Calculated properties

Calculations on AlCe3 [P6_3/mmc] with MS2 yield a volume of 25.6 Å³ per atom. Experimentally, it has a volume of 29.27 Å³/atom (diffraction). With rVV10, we obtain for scheelite YLiF4 a lattice constant a of 5.192 Å and a lattice constant c of 10.827 Å. When YLiF4 (I41/a) is measured, a = 5.197, c = 10.735 Å.